How well do first-principles methods describe C6H2N3Cl3 (P21)?

Volume
- calculated, r2SCAN+rVV10: 13.88 Å³/atom
- expt.: 14.43 Å³/atom (80 K, diffraction)